At the isotropic Eliashberg theory in PBEsol level, CsCl-type LaMg shows an isotropic Eliashberg T_c of 0.7 K.

According to DFT-PBEsol, Al3 Ca2 Zn1 [R-3m] (wavelength: 555, thickness: 10) has a lowest of the three principal plasma energies of 5.62 eV, a plasma frequency anisotropy ω_p,mid/ω_p,max along the principal axes of 1, a R(555 nm) of 63 %, a quasi-static Q_LSPR (−ε_1/ε_2) at 555 nm of 0.54, a CIELAB lightness of 83 and an a* (+ red, − green) of -4.

At the DFT-r2SCAN level, Ge1 Pd1 Ti1 [P-62m] shows an atomic volume of 15.5 Å³/atom. When Ge1 Pd1 Ti1 (P-62m) is measured, the volume is 15.52 Å³/atom (293 K, diffraction).

According to DFT-r2SCAN, Sb3 Zr5 [P6_3/mcm] has a site magnetic moment (max.) of 0.22 μB, a net magnetization of 0.09 T and a spin polarization ratio at the Fermi energy (absolute value) of 23 %.

According to DFT-HSE06, Ba2 Be1 F6 [Fm-3m] has a calculated band-gap energy of 8.89 eV.

According to DFT-PBEsol, Zr2BS MAX phase has a resistivity of a square wire of width 8 nm at 300 K of 35.3 uOhm cm.

According to DFT-PBEsol, Ca2 Pd1 Pt2 [Immm] has a net spin moment of 0.00 Bohr magnetons per atom.

At the DFT-HSE06 level, Au1 C1 Cs3 N2 [Pmmm] shows a calculated band-gap energy of 2.55 eV.

At the DFT-r2SCAN level, 8H-zinc(II) sulfide shows an electron DOS mass of 0.20 m_e, a m*_e along the lightest axis of 0.20 m_e, a heaviest principal electron mass of 0.21 m_e, a vertical energy gap from the conduction band edge to the next band up of 0.77 eV, a m*_DOS,h of 1.88 m_e and a lowest hole effective mass in any crystal direction of 1.06 m_e. As measured, ZnS (phase not stated) has an electron mass of 0.28 m_e (at Γ) and a hole mass of 0.58 m_e (300 K, zincblende and wurtzite not distinguished).

According to DFT-r2SCAN, calcite-type scandium borate has a low-frequency dielectric constant of 13.1.

At the DFT-PBE level, Li2 Rh1 [P6/mmm] shows a theoretical density of 4.80 g/cm³, an energy relative to competing phases of -23 meV per atom, a cohesion energy of 3.13 eV atom⁻¹ and a total density of states (TDOS) at E_F of 0.38 per eV per atom.

At the DFT-r2SCAN level, In2 K1 Mg3 [P6/mmm] shows an E_f of -0.08 eV atom⁻¹.